* GdMg₃ in Fm3̄m, #225: r2SCAN meta-GGA mean atomic volume 24.6 Å3/atom; vs experiment: volume = 24.41 Å³/atom (diffraction)
* Rb₂AgRuBr₆ in C2/m, #12: r2SCAN+rVV10 mean atomic volume 30.4 Å3/atom
* Rb3LaTe2O9 in P63/mmc: r2SCAN meta-GGA mean atomic volume 16.6 Å3/atom
* Sr₂Ga₅Ge₃ in P4̄m2, #115: r2SCAN meta-GGA mean atomic volume 21.8 Å3/atom